First-principles data

crystal & symmetry & case & functional & remark & energy of formation [eV per atom] & observed \\
\hline
Sr2Li2BiSbTe6 & Pm & 1 + 1 superlattice & r2SCAN & - & -1.00 & - \\
RhSn2 & Cmce & - & SCAN & doubtful: it includes the strain energy of another functional's geometry & -0.44 & - \\
Ni3Sn & Pmmn & - & r2SCAN & - & -0.14 & Ni3Sn (MgCd3 type, P63/mmc): formation enthalpy -24.6 kcal/mol (298 K) \\
Rh3Ir & P63/mmc & - & TM & doubtful: it includes the strain energy of another functional's geometry & 0.05 & - \\
Cd3Zn3SeSTe4 & P1 & 2 + 2 superlattice & PBEsol & - & -0.43 & - \\
CaCo2SiGe & I4mm & - & SCAN & doubtful: it includes the strain energy of another functional's geometry & -0.52 & - \\
Sc4Ir2CoNi & R-3m & 2 + 2 superlattice & PBEsol & - & -0.74 & - \\
AgAuAl2 & P-1 & 2 + 2 superlattice & r2SCAN & - & -0.21 & - \\
Sr3Zn & P4/mmm & - & BEEF-vdW & doubtful: it includes the strain energy of another functional's geometry & -0.12 & - \\
ordered chalcopyrite zinc tin phosphide & - & - & mBEEF & doubtful: it includes the strain energy of another functional's geometry & -0.21 & formation enthalpy -86.6 kJ/mol \\
Cd2C3 & C2/m & - & PET-OMat-S (machine-learned potential) & doubtful & 0.78 & - \\
calcium zinc oxysulfide & P63mc & - & SevenNet-0 (machine-learned potential) & - & -1.89 & - \\
IrGe & P63/mmc & - & RPA@r²SCAN & - & -0.24 & IrGe (Pnma): formation enthalpy -66.21 kJ/mol (direct synthesis calorimetry) \\
Zr2Ti2IrCu & P4/mmm & 1 + 1 superlattice & HSE06 & doubtful: it includes the strain energy of another functional's geometry & -0.45 & - \\
Pt2CoNi2Al3 & R3m & - & PBEsol & - & -0.60 & - \\
Hf4Co2NiPd & Pmm2 & 1 + 1 superlattice & r2SCAN & - & -0.44 & - \\
Ba4GeP & P4/mmm & - & SG4 & doubtful: it includes the strain energy of another functional's geometry & -0.65 & - \\
CsScTe2 & R-3m & - & r²SCAN+D3(BJ) & - & -1.49 & - \\
CdAlPd2 & Fm-3m & - & r2SCAN & - & -0.62 & - \\
CoAlGe & P4/nmm & - & WC & doubtful: it includes the strain energy of another functional's geometry & -0.37 & - \\
Ta2WAl & P4/mmm & - & MS-B86bl & doubtful: it includes the strain energy of another functional's geometry & -0.11 & - \\
TaV5 & P-3m1 & - & HSE06 & doubtful: it includes the strain energy of another functional's geometry & 0.04 & - \\
Au2In3 & P-3m1 & - & RPA@r²SCAN & - & -0.17 & - \\
PtMn2Ni2 & P4/n & 2 + 2 superlattice & r2SCAN & - & 0.19 & - \\
Rb2MnCl4 & I4/mmm & - & PET-OMat-S (machine-learned potential) & not the ground state & -1.78 & - \\
Hf2Zr2C3S & Cmm2 & 2 + 2 superlattice & mBEEF & doubtful: it includes the strain energy of another functional's geometry & -1.11 & - \\
Ti2Ni2SiGe & Pmc21 & 4 + 4 superlattice & r²SCAN+rVV10 & - & -0.81 & - \\
AgAuP2O4 & Pm & 1 + 1 superlattice & r²SCAN+D3(BJ) & - & -1.22 & - \\
RhSnS & P21/c & - & r2SCAN & - & -0.61 & - \\
RbAlAs & C2/m & - & HSE06 & - & -0.53 & - \\
PtTeS & P3m1 & - & RPA@r²SCAN & - & -0.39 & - \\
HfZrTiN & Cm & 2 + 2 superlattice & r2SCAN & - & -1.03 & - \\